Computed values

formula  symmetry  case  functional  electronic dielectric constant  measured
cubic Sr(NO3)2  Pa-3  structure relaxed with r2SCAN+D4  DFT-r2SCAN  2.49  electronic permittivity = 2.46
beta-GaS  -  using the r2SCAN-rVV10 relaxed structure  r2SCAN+rVV10 with independent particles and r2SCAN+rVV10's gap  6.62  electronic permittivity = 7.2 (in the basal plane, at 295 K, by far-infrared transmission, on a single crystal)
perovskite KCoF3  Pm-3m  -  revPBE+D3  2.92  electronic permittivity = 2.25 (cubic perovskite)
zinc-blende BP  F-43m  -  DFT (LDA)  9.18  electronic permittivity = 7.8 (300 K)